Relaxed structures from a DFT study of Br on P's site in AlP (F-43m)

They can include metastable forms and reference structures, such as a clean host or a free molecule. Learned potentials proposed many of the starting structures, and made any amorphous part.

A periodic cell (Al27BrP26, charge +2), relaxed in r2SCAN with forces of up to 0.11 eV/Å left:
54
Lattice="-8.2175 0 8.2175 0 8.2175 8.2175 -8.2175 8.2175 0" pbc="T T T"
Al -2.744 5.466 2.744
Al -0.193 2.927 2.916
Al -5.295 8.025 2.92
P -4.113 4.098 4.101
P -6.882 6.826 4.116
P -9.604 9.552 4.114
Al -2.742 2.738 5.472
Al -5.47 5.467 5.471
Al -0.016 5.465 5.47
Al -8.21 8.221 5.503
Al -2.745 8.191 5.468
Al -5.488 10.942 5.508
P -6.894 4.121 6.821
P -9.597 6.85 6.835
P -4.114 6.841 6.842
P -12.319 9.552 6.827
P -9.588 12.317 6.843
P -6.849 9.581 6.856
Al -5.299 2.927 8.02
Al -0.198 8.027 8.015
Al -8.217 5.513 8.214
Al -2.744 5.465 8.198
Al -10.929 8.221 8.221
Al -5.48 8.208 8.211
Al -8.221 10.946 8.211
Al -2.784 10.945 8.214
Al -5.493 13.655 8.221
P -9.61 4.121 9.538
P -12.316 6.826 9.551
P -6.852 6.856 9.579
Br -15.064 9.555 9.586
P -9.577 9.581 9.582
P -4.127 9.583 9.578
P -12.315 12.335 9.616
P -6.852 12.305 9.58
P -9.606 15.042 9.607
Al -5.487 5.509 10.944
Al -8.221 8.208 10.95
Al -2.774 8.22 10.937
Al -10.924 10.942 10.943
Al -8.211 13.655 10.939
Al -5.481 10.948 10.95
P -9.59 6.841 12.316
P -12.315 9.616 12.335
P -6.855 9.583 12.304
P -15.033 12.335 12.335
P -9.598 12.333 12.319
P -12.327 15.066 12.322
Al -8.218 10.945 13.646
Al -5.494 8.22 13.656
Al -10.962 13.698 13.688
P -9.614 9.621 15.034
P -15.042 15.042 15.043
P -12.329 12.333 15.052

A periodic cell (Al27BrP26), relaxed in r2SCAN:
54
Lattice="-8.2175 0 8.2175 0 8.2175 8.2175 -8.2175 8.2175 0" pbc="T T T"
Al -5.475 2.749 2.737
Al -0.127 2.898 2.885
Al -5.306 8.082 2.91
P -4.103 4.122 4.111
P -6.862 6.844 4.108
P -9.59 9.582 4.108
Al -5.472 5.486 5.491
Al -0.036 5.515 5.514
Al -8.207 8.232 5.493
Al -10.949 10.96 5.483
Al -2.656 8.136 5.56
P -6.872 4.114 6.831
P -9.593 6.861 6.84
P -12.327 9.58 6.838
P -6.841 9.601 6.846
P -9.584 12.308 6.845
P -4.147 6.845 6.871
Al -0.647 7.565 7.566
Al -5.33 2.898 8.086
Al -8.218 5.496 8.214
Al -2.697 5.511 8.18
Al -10.942 8.232 8.224
Al -5.49 8.218 8.216
Al -2.755 10.948 8.209
Al -8.225 10.952 8.209
Al -5.492 13.687 8.205
P -9.599 4.113 9.561
P -12.326 6.845 9.57
P -6.846 6.849 9.584
Br -15.038 9.589 9.609
P -9.587 9.6 9.591
P -4.12 9.594 9.588
P -12.308 12.345 9.607
P -6.852 12.329 9.578
P -9.627 15.05 9.647
Al -8.215 8.217 10.94
Al -8.227 13.687 10.938
Al -10.941 5.487 10.96
Al -5.475 5.484 10.96
Al -2.756 8.222 10.954
Al -10.95 10.95 10.968
P -9.564 6.849 12.284
P -6.844 9.595 12.309
P -15.043 12.343 12.347
P -9.578 12.331 12.317
P -12.315 15.076 12.332
P -12.265 9.573 12.387
Al -5.478 8.219 13.671
Al -8.224 10.948 13.674
Al -13.678 10.951 13.703
Al -10.955 13.689 13.692
P -15.002 15.048 15.02
P -9.592 9.668 15.056
P -12.326 12.334 15.073

A periodic cell (Al27BrP26, charge +1, atomic moments summing to 0.1 μB), relaxed in r2SCAN:
54
Lattice="-8.2175 0 8.2175 0 8.2175 8.2175 -8.2175 8.2175 0" pbc="T T T"
Al -2.738 5.465 2.746
Al -0.197 2.927 2.917
Al -5.284 8.012 2.931
P -4.109 4.099 4.105
P -6.877 6.823 4.124
P -9.598 9.562 4.109
Al -5.465 5.465 5.478
Al -0.018 5.465 5.466
Al -8.218 8.221 5.494
Al -2.743 8.185 5.47
Al -10.959 10.946 5.473
Al -5.484 10.949 5.499
P -6.894 4.123 6.821
P -4.117 6.845 6.848
P -9.601 6.854 6.831
P -12.324 9.561 6.831
P -6.851 9.584 6.849
P -9.592 12.318 6.839
Al -5.296 2.927 8.019
Al -0.208 8.012 8.006
Al -8.227 5.502 8.205
Al -2.746 5.465 8.199
Al -10.941 8.22 8.214
Al -5.481 8.211 8.212
Al -8.227 10.947 8.207
Al -2.772 10.95 8.208
Al -5.49 13.667 8.217
P -9.609 4.123 9.537
P -12.311 6.823 9.555
P -6.852 6.848 9.579
Br -15.069 9.529 9.58
P -9.585 9.583 9.58
P -4.119 9.585 9.578
P -12.316 12.338 9.614
P -6.852 12.309 9.58
P -9.61 15.043 9.605
Al -8.221 8.211 10.947
Al -2.764 8.221 10.945
Al -10.936 10.947 10.947
Al -8.214 13.667 10.942
Al -5.479 5.499 10.952
Al -5.477 10.947 10.954
P -9.584 6.846 12.311
P -12.31 9.615 12.342
P -6.855 9.585 12.31
P -15.036 12.337 12.334
P -9.594 12.334 12.313
P -12.323 15.069 12.324
Al -5.486 8.221 13.664
Al -8.223 10.952 13.656
Al -10.962 13.692 13.688
P -9.614 9.62 15.031
P -15.045 15.042 15.036
P -12.334 12.333 15.058

A periodic cell (Al27BrP26), relaxed in r2SCAN:
54
Lattice="-8.2175 0 8.2175 0 8.2175 8.2175 -8.2175 8.2175 0" pbc="T T T"
Al -5.474 5.471 0.013
Al -2.742 0.017 2.748
Al -8.205 5.472 2.743
Al -5.455 2.742 2.758
Al -2.723 5.476 2.764
Al -0.19 2.951 2.933
Al -5.215 7.969 3.003
P -4.092 4.114 4.125
P -9.579 9.584 4.116
P -6.867 6.829 4.155
Al -5.467 0.017 5.47
Al -10.952 5.48 5.483
Al -5.447 5.476 5.497
Al -0.011 5.48 5.476
Al -8.216 8.237 5.502
Al -2.73 8.186 5.486
Al -10.948 10.949 5.487
Al -5.467 10.969 5.508
P -6.889 4.139 6.835
P -9.597 6.874 6.839
P -9.586 12.333 6.849
P -4.112 6.862 6.87
P -12.321 9.585 6.853
P -6.841 9.6 6.86
Al -5.285 2.949 8.03
Al -0.194 8.025 8.022
Al -10.967 2.751 8.216
Al -8.226 5.512 8.21
Al -2.738 5.481 8.21
Al -10.938 8.237 8.22
Al -5.469 8.23 8.23
Al -8.221 10.962 8.217
P -9.595 4.14 9.547
P -12.286 6.831 9.568
P -6.841 6.857 9.593
Br -15.038 9.526 9.613
P -9.579 9.601 9.593
P -4.099 9.602 9.594
P -6.838 12.323 9.597
P -12.305 12.355 9.626
P -9.599 15.056 9.614
Al -8.209 8.23 10.961
Al -10.935 10.966 10.965
Al -13.677 13.723 10.974
P -9.567 6.861 12.319
P -6.842 9.601 12.33
P -9.58 12.348 12.32
P -15.024 12.354 12.35
P -12.308 15.088 12.342
P -12.286 9.634 12.372
Al -8.221 10.971 13.677
P -9.605 9.632 15.04
P -15.037 15.054 15.047
P -12.327 12.347 15.078

A periodic cell (Al27BrP26), relaxed in r2SCAN:
54
Lattice="-8.2175 0 8.2175 0 8.2175 8.2175 -8.2175 8.2175 0" pbc="T T T"
Al -5.445 5.453 0.007
Al -8.185 5.453 2.743
Al -10.932 8.215 2.745
Al -5.438 2.723 2.751
Al -2.703 5.457 2.765
Al -0.138 2.897 2.915
Al -5.218 7.967 2.982
P -4.07 4.09 4.118
P -9.55 9.567 4.115
P -6.832 6.803 4.152
Al -8.193 2.731 5.468
Al -5.424 5.439 5.508
Al -10.923 5.468 5.483
Al -13.663 8.209 5.476
Al -8.185 8.214 5.496
Al -2.713 8.17 5.492
Al -10.931 10.931 5.488
Al -8.205 13.675 5.481
P -6.873 4.122 6.841
P -9.565 6.857 6.845
P -12.291 9.558 6.847
P -9.561 12.308 6.85
P -4.089 6.84 6.87
P -6.816 9.58 6.858
Al -5.169 3.021 7.945
Al -0.151 8.019 8.046
Al -10.937 2.728 8.217
Al -8.205 5.487 8.218
Al -10.921 8.21 8.223
Al -5.443 8.212 8.227
Al -8.194 10.938 8.22
Al -10.944 13.664 8.21
P -9.567 4.112 9.565
P -12.272 6.815 9.577
P -6.817 6.839 9.593
Br -15.039 9.513 9.611
P -9.56 9.578 9.594
P -4.074 9.581 9.594
P -12.283 12.341 9.64
P -6.817 12.311 9.593
P -9.577 15.036 9.603
Al -8.186 8.206 10.963
Al -10.912 10.95 10.966
Al -13.659 13.703 10.978
P -9.549 6.839 12.326
P -6.817 9.579 12.332
P -15.009 12.328 12.348
P -9.552 12.322 12.325
P -12.288 15.071 12.339
P -12.266 9.604 12.359
Al -13.657 10.945 13.719
P -9.572 9.6 15.048
P -12.295 12.325 15.072
P -15.022 15.036 15.054

A periodic cell (Al27BrP26), relaxed in r2SCAN:
54
Lattice="-8.2175 0 8.2175 0 8.2175 8.2175 -8.2175 8.2175 0" pbc="T T T"
Al -2.735 5.464 2.751
Al -0.198 2.936 2.918
Al -5.258 7.985 2.957
P -4.106 4.097 4.108
P -6.876 6.819 4.134
P -9.591 9.57 4.101
Al -5.458 5.463 5.481
Al -0.025 5.465 5.462
Al -8.226 8.222 5.487
Al -2.742 8.173 5.472
Al -10.959 10.936 5.472
Al -5.478 10.954 5.493
P -6.898 4.126 6.819
P -9.606 6.86 6.827
P -12.332 9.57 6.838
P -6.852 9.585 6.844
P -9.596 12.317 6.836
P -4.125 6.85 6.856
Al -5.294 2.937 8.017
Al -0.229 7.991 7.985
Al -8.237 5.496 8.196
Al -2.75 5.465 8.194
Al -10.949 8.222 8.207
Al -5.484 8.216 8.216
Al -8.232 10.945 8.203
Al -2.764 10.955 8.202
Al -5.488 13.676 8.215
P -9.61 4.127 9.535
P -12.304 6.82 9.556
P -6.853 6.841 9.579
Br -15.064 9.515 9.585
P -9.592 9.586 9.579
P -4.112 9.587 9.579
P -12.316 12.341 9.615
P -6.852 12.309 9.58
P -9.615 15.041 9.601
Al -8.219 8.216 10.944
Al -8.216 13.676 10.943
Al -5.471 5.492 10.96
Al -2.755 8.22 10.951
Al -5.471 10.944 10.957
Al -10.945 10.952 10.953
P -9.578 6.85 12.303
P -6.853 9.586 12.315
P -15.035 12.34 12.336
P -9.59 12.335 12.306
P -12.318 15.073 12.329
P -12.303 9.616 12.352
Al -5.478 8.221 13.671
Al -8.23 10.957 13.661
Al -10.96 13.684 13.688
P -9.62 9.623 15.023
P -15.048 15.039 15.027
P -12.339 12.335 15.063

A periodic cell (Al64BrP63, charge +2), relaxed in r2SCAN:
128
Lattice="-10.9567 0 10.9567 0 10.9567 10.9567 -10.9567 10.9567 0" pbc="T T T"
Al -2.762 5.499 2.748
Al -5.46 8.196 2.751
Al -0.199 2.941 2.937
Al -8.024 10.764 2.934
P -4.11 4.107 4.106
P -6.849 6.845 4.108
P -9.614 9.57 4.126
P -12.343 12.3 4.124
Al -2.759 2.749 5.498
Al -5.476 5.477 5.481
Al -0.01 5.498 5.499
Al -13.698 8.22 5.479
Al -8.206 8.196 5.498
Al -2.742 8.212 5.48
Al -5.459 10.943 5.499
Al -10.952 10.961 5.52
Al -8.22 13.692 5.522
P -6.851 4.107 6.847
P -9.596 6.85 6.846
P -4.109 6.845 6.849
P -6.849 9.588 6.85
P -15.066 12.321 6.847
P -12.324 15.063 6.848
P -12.331 9.587 6.851
P -9.586 12.327 6.866
Al -5.459 2.749 8.197
Al -8.209 5.499 8.195
Al -2.741 5.476 8.216
Al -16.435 8.219 8.215
Al -10.954 8.223 8.219
Al -5.477 8.212 8.215
Al -0.012 8.197 8.197
Al -2.762 10.944 8.195
Al -13.693 10.961 8.221
Al -8.213 10.952 8.231
Al -10.961 13.7 8.232
Al -5.483 13.693 8.22
Al -8.222 16.432 8.222
P -9.618 4.128 9.567
P -6.851 6.848 9.589
P -12.332 6.855 9.581
P -15.064 9.586 9.583
P -9.591 9.589 9.587
P -4.111 9.589 9.587
P -17.79 12.3 9.57
P -12.326 12.324 9.588
P -6.849 12.331 9.587
P -15.066 15.063 9.59
P -9.584 15.065 9.588
P -12.325 17.803 9.589
Al -8.021 2.941 10.757
Al -0.199 10.762 10.757
Al -5.458 5.498 10.947
Al -2.76 8.197 10.945
Al -10.955 5.524 10.959
Al -13.695 8.223 10.959
Al -8.213 8.232 10.951
Al -16.395 10.961 10.962
Al -10.954 10.959 10.96
Al -5.493 10.952 10.951
Al -13.682 13.7 10.953
Al -8.221 13.692 10.96
Al -2.785 13.693 10.958
Al -10.961 16.42 10.953
Al -5.484 16.433 10.959
Al -8.223 19.132 10.961
P -12.346 4.128 12.296
P -15.068 6.85 12.318
P -9.589 6.869 12.325
P -17.789 9.57 12.3
P -12.327 9.588 12.323
P -6.849 9.589 12.328
Br -20.543 12.315 12.328
P -15.048 12.327 12.327
P -9.588 12.326 12.326
P -4.129 12.328 12.323
P -12.326 15.065 12.33
P -6.85 15.066 12.322
P -15.065 17.806 12.333
P -9.588 17.786 12.326
P -17.789 15.084 12.354
P -12.344 20.527 12.351
Al -8.222 5.524 13.691
Al -10.962 8.232 13.7
Al -5.481 8.222 13.692
Al -13.683 10.952 13.701
Al -8.221 10.96 13.692
Al -2.783 10.962 13.689
Al -16.392 13.692 13.693
Al -10.954 13.692 13.692
Al -5.494 13.7 13.699
Al -13.692 16.432 13.692
Al -8.214 16.42 13.7
Al -10.953 19.132 13.691
P -12.325 6.848 15.063
P -15.065 9.588 15.064
P -9.585 9.589 15.064
P -12.327 12.331 15.065
P -6.85 12.325 15.064
P -17.787 12.354 15.084
P -20.516 15.084 15.082
P -15.063 15.073 15.07
P -9.592 15.066 15.064
P -17.802 17.812 15.069
P -12.332 17.804 15.069
P -15.07 20.544 15.068
Al -8.222 8.222 16.432
Al -10.963 10.952 16.42
Al -5.483 10.961 16.431
Al -13.694 13.693 16.43
Al -8.215 13.7 16.42
Al -16.434 16.441 16.437
Al -10.955 16.433 16.43
P -12.327 9.589 17.802
P -15.068 12.334 17.803
P -9.59 12.328 17.784
P -17.8 15.073 17.808
P -12.334 15.073 17.799
P -20.538 17.806 17.805
P -15.068 17.811 17.803
P -17.803 20.543 17.8
Al -8.225 10.962 19.131
Al -10.956 13.693 19.128
Al -13.701 16.442 19.169
P -12.347 12.355 20.523
P -15.071 15.073 20.537
P -17.801 17.803 20.539
P -20.519 20.527 20.526

A periodic cell (Al64BrP63), relaxed in r2SCAN:
128
Lattice="-10.9567 0 10.9567 0 10.9567 10.9567 -10.9567 10.9567 0" pbc="T T T"
Al -5.468 8.206 2.749
Al -2.745 5.481 2.753
Al -0.151 2.902 2.905
Al -8.065 10.818 2.893
P -4.114 4.109 4.11
P -6.848 6.845 4.109
P -9.602 9.576 4.116
P -12.339 12.309 4.121
Al -2.746 2.747 5.484
Al -5.471 5.483 5.486
Al -8.208 8.206 5.49
Al -10.955 10.956 5.498
Al -5.451 10.951 5.506
Al -8.212 13.692 5.51
Al -10.952 16.444 5.495
P -6.847 4.109 6.842
P -9.591 6.843 6.847
P -6.847 9.586 6.847
P -15.071 12.325 6.843
P -12.323 15.062 6.843
P -4.101 6.85 6.856
P -12.329 9.584 6.851
P -9.587 12.323 6.859
Al -5.473 2.748 8.211
Al -8.204 5.48 8.211
Al -10.953 8.217 8.22
Al -5.484 8.214 8.227
Al -0.031 8.242 8.249
Al -8.211 10.95 8.227
Al -13.697 10.961 8.217
Al -10.959 13.701 8.225
Al -5.467 13.677 8.213
Al -13.691 16.419 8.224
Al -2.691 10.905 8.265
P -9.605 4.118 9.572
P -12.329 6.848 9.585
P -6.848 6.839 9.593
P -15.063 9.584 9.585
P -9.586 9.586 9.591
P -4.136 9.582 9.596
P -17.793 12.309 9.574
P -12.326 12.326 9.588
P -6.847 12.326 9.587
P -15.072 15.062 9.591
P -9.581 15.065 9.585
P -12.328 17.779 9.586
Al -0.628 10.322 10.33
Al -8.051 2.902 10.805
Al -2.707 8.242 10.928
Al -10.967 16.418 10.947
Al -8.224 19.152 10.949
Al -10.956 5.493 10.958
Al -13.694 8.217 10.961
Al -8.209 8.219 10.957
Al -5.494 10.942 10.955
Al -16.417 10.955 10.959
Al -10.953 10.958 10.961
Al -13.689 13.701 10.955
Al -8.217 13.693 10.953
Al -2.761 13.689 10.954
Al -16.42 16.444 10.962
Al -5.487 16.426 10.953
P -12.341 4.118 12.309
P -15.067 6.843 12.324
P -9.586 6.851 12.328
P -17.798 9.576 12.312
P -12.323 9.586 12.327
P -6.848 9.581 12.335
P -15.056 12.323 12.326
P -9.584 12.326 12.33
P -4.121 12.322 12.325
P -12.329 15.065 12.332
P -6.853 15.063 12.328
P -15.056 17.814 12.31
P -9.593 17.795 12.321
Br -20.511 12.35 12.359
P -17.785 15.079 12.355
P -12.358 20.524 12.395
Al -8.212 5.5 13.702
Al -10.957 8.22 13.705
Al -13.688 10.95 13.703
Al -8.215 10.948 13.699
Al -2.765 10.951 13.699
Al -16.405 13.692 13.702
Al -10.962 13.693 13.697
Al -5.484 13.696 13.696
Al -13.705 16.438 13.689
Al -8.22 16.431 13.694
Al -16.43 19.162 13.692
Al -10.965 19.152 13.69
P -12.32 6.839 15.066
P -15.067 9.586 15.067
P -9.579 9.58 15.066
P -17.78 12.341 15.091
P -12.328 12.326 15.067
P -6.852 12.331 15.061
P -20.516 15.079 15.086
P -15.056 15.064 15.075
P -9.586 15.063 15.06
P -17.798 17.805 15.073
P -12.329 17.798 15.065
P -15.075 20.543 15.068
Al -13.687 8.214 16.43
Al -10.96 10.943 16.42
Al -5.489 10.952 16.425
Al -13.701 13.676 16.447
Al -8.217 13.696 16.429
Al -16.432 16.43 16.439
Al -10.961 16.426 16.427
Al -19.178 19.162 16.441
Al -13.696 19.174 16.426
P -12.318 9.582 17.777
P -15.041 12.296 17.831
P -9.588 12.322 17.792
P -17.796 15.064 17.815
P -12.327 15.065 17.797
P -20.56 17.814 17.815
P -15.062 17.807 17.809
P -17.802 20.543 17.795
Al -8.215 10.95 19.148
Al -10.96 13.689 19.151
Al -19.182 16.438 19.166
Al -13.696 16.423 19.175
Al -16.444 19.174 19.174
P -12.342 12.396 20.527
P -15.073 15.065 20.544
P -17.805 17.797 20.542
P -20.476 20.524 20.512

A periodic cell (Al64BrP63, charge +1, atomic moments summing to 0.1 μB), relaxed in r2SCAN:
128
Lattice="-10.9567 0 10.9567 0 10.9567 10.9567 -10.9567 10.9567 0" pbc="T T T"
Al -5.489 2.742 2.746
Al -2.752 5.487 2.749
Al -5.467 8.199 2.751
Al -8.023 10.755 2.934
Al -0.22 2.952 2.96
P -4.107 4.104 4.108
P -6.848 6.841 4.11
P -9.612 9.567 4.127
P -12.347 12.293 4.13
Al -8.211 2.742 5.467
Al -2.749 2.744 5.49
Al -5.478 5.467 5.479
Al -0.009 5.487 5.492
Al -13.695 8.22 5.477
Al -8.206 8.2 5.491
Al -2.739 8.209 5.48
Al -5.463 10.94 5.495
Al -10.956 10.952 5.512
Al -8.217 13.692 5.512
P -6.849 4.104 6.85
P -9.59 6.848 6.848
P -4.107 6.838 6.85
P -15.066 12.323 6.849
P -12.323 15.061 6.847
P -12.33 9.584 6.855
P -6.849 9.584 6.851
P -9.587 12.325 6.863
Al -5.468 2.744 8.208
Al -8.207 5.487 8.205
Al -16.438 8.22 8.219
Al -10.955 8.218 8.221
Al -5.477 8.209 8.219
Al -0.011 8.201 8.207
Al -8.213 10.949 8.23
Al -2.755 10.94 8.202
Al -13.693 10.958 8.221
Al -10.963 13.698 8.23
Al -5.481 13.693 8.22
Al -13.693 16.424 8.221
Al -8.222 16.431 8.22
P -9.615 4.126 9.566
P -12.33 6.85 9.584
P -6.85 6.845 9.589
P -15.06 9.584 9.585
P -9.589 9.585 9.588
P -4.111 9.585 9.589
P -17.784 12.293 9.566
P -12.325 12.322 9.59
P -6.847 12.328 9.588
P -15.067 15.061 9.59
P -9.583 15.063 9.588
P -12.325 17.8 9.589
Al -7.998 2.951 10.739
Al -0.2 10.75 10.758
Al -5.466 5.486 10.948
Al -2.75 8.201 10.947
Al -10.956 5.506 10.957
Al -13.693 8.218 10.959
Al -8.212 8.225 10.953
Al -5.489 10.949 10.954
Al -16.403 10.953 10.958
Al -10.956 10.954 10.958
Al -13.684 13.699 10.952
Al -8.219 13.691 10.96
Al -2.772 13.692 10.956
Al -10.962 16.418 10.952
Al -5.481 16.432 10.96
Al -8.219 19.137 10.958
P -12.348 4.127 12.299
P -15.067 6.848 12.324
P -9.588 6.86 12.326
P -17.788 9.566 12.301
P -12.327 9.586 12.325
P -6.847 9.586 12.329
Br -20.543 12.315 12.327
P -15.053 12.325 12.327
P -9.586 12.323 12.328
P -4.122 12.325 12.327
P -12.326 15.063 12.331
P -6.847 15.064 12.323
P -15.065 17.805 12.329
P -9.587 17.787 12.326
P -17.784 15.084 12.355
P -12.345 20.523 12.354
Al -8.218 5.506 13.696
Al -10.962 8.226 13.701
Al -5.481 8.218 13.695
Al -13.685 10.949 13.7
Al -8.217 10.953 13.697
Al -2.772 10.953 13.696
Al -16.403 13.692 13.697
Al -10.955 13.691 13.695
Al -13.694 16.431 13.693
Al -8.212 16.419 13.701
Al -10.956 19.137 13.696
P -12.325 6.845 15.064
P -15.064 9.584 15.065
P -9.586 9.585 15.065
P -17.787 12.345 15.084
P -12.327 12.328 15.066
P -6.849 12.322 15.065
P -20.516 15.083 15.087
P -15.063 15.07 15.069
P -9.591 15.064 15.066
P -17.803 17.808 15.068
P -12.331 17.8 15.07
P -15.072 20.541 15.069
Al -8.219 8.218 16.432
Al -10.961 10.949 16.424
Al -5.481 10.958 16.433
Al -13.694 13.693 16.432
Al -16.436 16.437 16.436
Al -10.954 16.432 16.433
P -12.325 9.586 17.803
P -15.066 12.33 17.804
P -9.587 12.325 17.79
P -17.802 15.07 17.809
P -12.331 15.07 17.801
P -20.541 17.805 17.806
P -15.067 17.809 17.804
P -17.802 20.541 17.798
Al -8.218 10.952 19.141
Al -10.957 13.693 19.141
Al -13.698 16.437 19.172
P -12.346 12.347 20.524
P -15.07 15.07 20.54
P -17.801 17.799 20.54
P -20.518 20.523 20.525

A periodic cell (Al27BrP26, charge +2), relaxed in HSE06:
54
Lattice="-8.2175 0 8.2175 0 8.2175 8.2175 -8.2175 8.2175 0" pbc="T T T"
Al -2.744 5.466 2.744
Al -0.193 2.927 2.916
Al -5.295 8.025 2.92
P -4.113 4.098 4.101
P -6.882 6.826 4.116
P -9.604 9.552 4.114
Al -2.742 2.738 5.472
Al -5.47 5.467 5.471
Al -0.016 5.465 5.47
Al -8.21 8.221 5.503
Al -2.745 8.191 5.468
Al -5.488 10.942 5.508
P -6.894 4.121 6.821
P -9.597 6.85 6.835
P -4.114 6.841 6.842
P -12.319 9.552 6.827
P -9.588 12.317 6.843
P -6.849 9.581 6.856
Al -5.299 2.927 8.02
Al -0.198 8.027 8.015
Al -8.217 5.513 8.214
Al -2.744 5.465 8.198
Al -10.929 8.221 8.221
Al -5.48 8.208 8.211
Al -8.221 10.946 8.211
Al -2.784 10.945 8.214
Al -5.493 13.655 8.221
P -9.61 4.121 9.538
P -12.316 6.826 9.551
P -6.852 6.856 9.579
Br -15.064 9.555 9.586
P -9.577 9.581 9.582
P -4.127 9.583 9.578
P -12.315 12.335 9.616
P -6.852 12.305 9.58
P -9.606 15.042 9.607
Al -5.487 5.509 10.944
Al -8.221 8.208 10.95
Al -2.774 8.22 10.937
Al -10.924 10.942 10.943
Al -8.211 13.655 10.939
Al -5.481 10.948 10.95
P -9.59 6.841 12.316
P -12.315 9.616 12.335
P -6.855 9.583 12.304
P -15.033 12.335 12.335
P -9.598 12.333 12.319
P -12.327 15.066 12.322
Al -8.218 10.945 13.646
Al -5.494 8.22 13.656
Al -10.962 13.698 13.688
P -9.614 9.621 15.034
P -15.042 15.042 15.043
P -12.329 12.333 15.052

A periodic cell (Al27BrP26, charge +1, net moment 1 μB), relaxed in HSE06:
54
Lattice="-8.2175 0 8.2175 0 8.2175 8.2175 -8.2175 8.2175 0" pbc="T T T"
Al -2.738 5.465 2.746
Al -0.197 2.927 2.917
Al -5.284 8.012 2.931
P -4.109 4.099 4.105
P -6.877 6.823 4.124
P -9.598 9.562 4.109
Al -5.465 5.465 5.478
Al -0.018 5.465 5.466
Al -8.218 8.221 5.494
Al -2.743 8.185 5.47
Al -10.959 10.946 5.473
Al -5.484 10.949 5.499
P -6.894 4.123 6.821
P -4.117 6.845 6.848
P -9.601 6.854 6.831
P -12.324 9.561 6.831
P -6.851 9.584 6.849
P -9.592 12.318 6.839
Al -5.296 2.927 8.019
Al -0.208 8.012 8.006
Al -8.227 5.502 8.205
Al -2.746 5.465 8.199
Al -10.941 8.22 8.214
Al -5.481 8.211 8.212
Al -8.227 10.947 8.207
Al -2.772 10.95 8.208
Al -5.49 13.667 8.217
P -9.609 4.123 9.537
P -12.311 6.823 9.555
P -6.852 6.848 9.579
Br -15.069 9.529 9.58
P -9.585 9.583 9.58
P -4.119 9.585 9.578
P -12.316 12.338 9.614
P -6.852 12.309 9.58
P -9.61 15.043 9.605
Al -8.221 8.211 10.947
Al -2.764 8.221 10.945
Al -10.936 10.947 10.947
Al -8.214 13.667 10.942
Al -5.479 5.499 10.952
Al -5.477 10.947 10.954
P -9.584 6.846 12.311
P -12.31 9.615 12.342
P -6.855 9.585 12.31
P -15.036 12.337 12.334
P -9.594 12.334 12.313
P -12.323 15.069 12.324
Al -5.486 8.221 13.664
Al -8.223 10.952 13.656
Al -10.962 13.692 13.688
P -9.614 9.62 15.031
P -15.045 15.042 15.036
P -12.334 12.333 15.058

A periodic cell (Al27BrP26), relaxed in HSE06:
54
Lattice="-8.2175 0 8.2175 0 8.2175 8.2175 -8.2175 8.2175 0" pbc="T T T"
Al -5.476 2.74 2.737
Al -0.111 2.901 2.88
Al -5.304 8.095 2.913
P -4.104 4.115 4.111
P -6.868 6.847 4.101
P -9.583 9.582 4.099
Al -5.471 5.49 5.484
Al -0.036 5.518 5.523
Al -8.208 8.232 5.495
Al -5.467 10.949 5.487
Al -10.949 10.951 5.481
Al -2.645 8.138 5.564
P -6.873 4.116 6.824
P -9.587 6.853 6.843
P -12.331 9.584 6.848
P -9.595 12.312 6.843
P -4.14 6.846 6.867
P -6.843 9.597 6.853
Al -0.649 7.561 7.564
Al -5.34 2.899 8.1
Al -8.212 5.493 8.22
Al -2.692 5.521 8.185
Al -10.938 8.23 8.222
Al -5.489 8.212 8.215
Al -2.758 10.949 8.208
Al -8.229 10.956 8.203
Al -5.496 13.683 8.201
P -9.603 4.114 9.563
P -12.332 6.847 9.565
P -6.849 6.854 9.586
Br -15.049 9.569 9.601
P -9.584 9.6 9.586
P -4.121 9.592 9.583
P -12.302 12.344 9.609
P -6.852 12.322 9.578
P -9.628 15.06 9.657
Al -8.22 8.217 10.94
Al -8.229 13.682 10.935
Al -10.947 5.489 10.961
Al -5.475 5.483 10.951
Al -2.766 8.224 10.96
Al -10.947 10.947 10.968
P -9.561 6.844 12.287
P -6.847 9.591 12.309
P -9.582 12.333 12.32
P -15.035 12.352 12.348
P -12.319 15.068 12.331
P -12.259 9.581 12.395
Al -5.47 8.226 13.666
Al -8.225 10.948 13.669
Al -10.956 13.69 13.694
P -14.994 15.057 15.015
P -9.586 9.673 15.062
P -12.328 12.333 15.069

A periodic cell (Al27BrP26, charge +2), relaxed in DD-RSH-CAM:
54
Lattice="-8.2175 0 8.2175 0 8.2175 8.2175 -8.2175 8.2175 0" pbc="T T T"
Al -2.744 5.466 2.744
Al -0.193 2.927 2.916
Al -5.295 8.025 2.92
P -4.113 4.098 4.101
P -6.882 6.826 4.116
P -9.604 9.552 4.114
Al -2.742 2.738 5.472
Al -5.47 5.467 5.471
Al -0.016 5.465 5.47
Al -8.21 8.221 5.503
Al -2.745 8.191 5.468
Al -5.488 10.942 5.508
P -6.894 4.121 6.821
P -9.597 6.85 6.835
P -4.114 6.841 6.842
P -12.319 9.552 6.827
P -9.588 12.317 6.843
P -6.849 9.581 6.856
Al -5.299 2.927 8.02
Al -0.198 8.027 8.015
Al -8.217 5.513 8.214
Al -2.744 5.465 8.198
Al -10.929 8.221 8.221
Al -5.48 8.208 8.211
Al -8.221 10.946 8.211
Al -2.784 10.945 8.214
Al -5.493 13.655 8.221
P -9.61 4.121 9.538
P -12.316 6.826 9.551
P -6.852 6.856 9.579
Br -15.064 9.555 9.586
P -9.577 9.581 9.582
P -4.127 9.583 9.578
P -12.315 12.335 9.616
P -6.852 12.305 9.58
P -9.606 15.042 9.607
Al -5.487 5.509 10.944
Al -8.221 8.208 10.95
Al -2.774 8.22 10.937
Al -10.924 10.942 10.943
Al -8.211 13.655 10.939
Al -5.481 10.948 10.95
P -9.59 6.841 12.316
P -12.315 9.616 12.335
P -6.855 9.583 12.304
P -15.033 12.335 12.335
P -9.598 12.333 12.319
P -12.327 15.066 12.322
Al -8.218 10.945 13.646
Al -5.494 8.22 13.656
Al -10.962 13.698 13.688
P -9.614 9.621 15.034
P -15.042 15.042 15.043
P -12.329 12.333 15.052
